Within r2SCAN meta-GGA, LaCuTeSe [P3m1] is found to have an ion-clamped dielectric constant (r²SCAN) of 9.20. Within r2SCAN+U, MgV2O6 [Pbcn] is found to have a weighted surface energy of the Wulff shape of 0.45 J/m², a relative area of the most exposed facet family in the Wulff construction of 65 %, a Wulff shape flatness of 1.04, an elongation ratio of the Wulff shape of 1.59, a degree of sphericity of the equilibrium crystal habit of 0.85 and a 5 nm particle formation energy of -2.488 eV/atom. A neutral O vacancy in Sc2In(AsO4)3 [Imma] (O-rich) was studied in r2SCAN meta-GGA, where its E_f equals 2.44 eV. TbRu2P2 [I4/mmm] was studied in r2SCAN meta-GGA, where its modulus of rigidity (G) equals 108 GPa and its Young's modulus of elasticity equals 269 GPa. orthorhombic ErPdGa2 [Cmcm] was studied in r2SCAN meta-GGA, where its B0 equals 112 GPa. orthorhombic Mg3B4 [Immm] was studied in r2SCAN meta-GGA, where its B0 equals 112 GPa. Within HSE06 with spin-orbit coupling, tetragonal BaSnAs2 [I-42d] is found to have a calculated band gap Eg of 0.87 eV. Within HSE06 hybrid DFT, monoclinic Mg3SiO [C2/c] is found to have a calculated smallest direct band-gap energy Eg,dir of 1.11 eV. triclinic Li4Mg24Zn8Hf3O40 [P1] was studied in HSE06 hybrid DFT, where its calculated smallest direct band-gap energy Eg,dir equals 5.13 eV. Within r2SCAN+rVV10, hexagonal Pr2Ni2Br [P6_3/mmc] (remark: 4f moments left out; the magnetic order is undecided) is found to have a largest atomic magnetic moment of 0.32 μB, a saturation magnetic polarisation Js of 0.05 T, an absolute value of the spin polarization at EF of 46 % and an energy gain of the FM state over the most stable alternative spin configuration of 0.0 meV per magnetic atom. Within DD-r2SCANH with spin-orbit coupling, tetragonal Ba2CaMoO6 [I4/m] is found to have a DD-r2SCANH minimum direct gap minus fundamental gap of 0.02 eV. rhombohedral YCo3 [R-3m] was studied in r2SCAN meta-GGA, where its average volume per atom equals 14.7 Å³ per atom. Measurements on it find a volume of 14.77 Å³/atom (diffraction). Within HSE06 hybrid DFT, cristobalite-type BPO4 [I-4] is found to have a ΔEf of -2.42 eV/atom. Within r2SCAN meta-GGA, Lu3Nb6C8 [P-31m] is found to have a B0 of 215 GPa. Within r2SCAN meta-GGA, high-pressure vanadyl pyrophosphate is found to have a total magnetic moment per atom of 0.00 μ_B/atom. Within DD-RSH-CAM with spin-orbit coupling, monoclinic Mg3Be4Te7 [P2_1] is found to have a calculated band gap Eg of 3.27 eV. orthorhombic Co2SeS3 [P2_12_12_1] was studied in r2SCAN meta-GGA, where its theoretical density equals 5.41 g/cm^3, its cohesive energy Ec equals 3.88 eV/atom and its total DOS at the Fermi energy equals 0.283 per eV per atom. Within r2SCAN meta-GGA, TlCa4Ti2Ta3O16 [P21/c] is found to have a ΔEf of -3.19 eV/atom. NbBe3 [R-3m] was studied in r2SCAN+rVV10, where its average volume per atom equals 10.5 Å³ per atom. Within r2SCAN meta-GGA, Ba4Ge3O10 [C2/c] is found to have an average volume per atom of 16.9 Å³ per atom. hexagonal LiSnP [P6_3mc] was studied in HSE06 hybrid DFT, where its calculated band gap Eg equals 0.52 eV. tetragonal CsNiO2 [I-42d] was studied in r2SCAN+U, where its modulus of rigidity (G) equals 27 GPa and its Young's modulus of elasticity equals 71 GPa. InGaSe2 [P63mc] was studied in r2SCAN+rVV10, where its average volume per atom equals 27.0 Å³ per atom. Within r2SCAN meta-GGA, ZrGeTe [P4/nmm] is found to have a B0 of 39 GPa. monoclinic Sc2Ti4GeO13 [Cm] was studied in r2SCAN meta-GGA, where its calculated band gap Eg equals 2.99 eV. cubic PdSbAs [P2_13] was studied in r2SCAN+rVV10, where its total magnetic moment per atom equals 0.00 μ_B/atom. Within r2SCAN meta-GGA, SnGe19Si12 [I-43m] is found to have a ΔEf of 0.02 eV/atom. AlW(PO4)3 [R-3] was studied in r2SCAN meta-GGA, where its B0 equals 70 GPa. orthorhombic CuMgZn10S11Cl [Pmc2_1] was studied in r2SCAN+rVV10, where its theoretical density equals 3.98 g/cm^3, its energy relative to the most stable decomposition products equals 36 meV/atom and its cohesive energy Ec equals 3.40 eV/atom. Within HSE06 hybrid DFT, monoclinic Sb15IF48 [Cm] is found to have a calculated band gap Eg of 3.99 eV. Within r2SCAN+rVV10, monoclinic Bi31TcAs16S32 [Pm] is found to have an average volume per atom of 25.5 Å³ per atom. orthorhombic ferric titanate (Fe2TiO5) [Cmcm] was studied in r2SCAN+U, where its ΔEf equals -2.27 eV/atom. Experiment gives it a formation enthalpy of -1753.5 kJ/mol (pseudobrookite, 298 K).